Task: estimate the GFN1-xTB (tight binding) result for Al$_{4}$PSbAs$_{2}$ (No. 82) (biaxially strained by +0.8% in the (110) plane).
Answer: volume 22.5 Å³ per atom

Q: What does PBEsol give for ZrTiN$_{2}$ (No. 123) (biaxially strained by -1.6% in the (001) plane)?
A: The volume is 10.4 Å³ per atom.

Q: What does GFN1-xTB (tight binding) give for Ga$_{3}$Al$_{2}$As$_{5}$ (No. 160)?
A: The volume is 23.1 Å³ per atom.

Task: estimate the r2SCAN result for AgBiO2 (P4mm) (at 1.5 GPa).
Answer: volume 15.0 Å³ per atom

Task: estimate the PBE result for B2 MgAg (Pm-3m).
Answer: volume 18.5 Å³ per atom
In experiments on it, the volume is 16.85 Å³/atom (diffraction).

Task: estimate the PBE result for Zr$_{2}$VW$_{3}$ (No. 65).
Answer: volume 17.2 Å³ per atom

Q: What does SCAN give for germanium monosulfide (No. 160)?
A: The volume is 20.4 Å³ per atom.
Measurements on GeS (Pnma) find a volume of 20.54 Å³/atom (diffraction).

Task: estimate the r2SCAN result for 4H-Ge (P63/mmc) (+3% biaxial strain in the (0001) plane).
Answer: volume 24.0 Å³ per atom
Measurements on unstrained Ge (Fd-3m) find a volume of 22.63 Å³/atom (298 K, diffraction).

Q: What does WC give for cubic rhenium trioxide?
A: The volume is 13.3 Å³ per atom.
Experimentally, it has a volume of 13.02 Å³/atom (diffraction).

Q: What does PBEsol give for MgNiTe4 (P21/c)?
A: The volume is 24.8 Å³ per atom.

Task: estimate the LDA result for Ni$_{2}$PAsSe$_{6}$ (No. 8) (biaxially strained by -3.6% in the (001) plane).
Answer: volume 19.0 Å³ per atom

Q: What does PET-OMat-S (machine-learned potential) give for SiGe (R-3m) (+3% biaxial strain in the (10-10) plane)?
A: The volume is 23.0 Å³ per atom.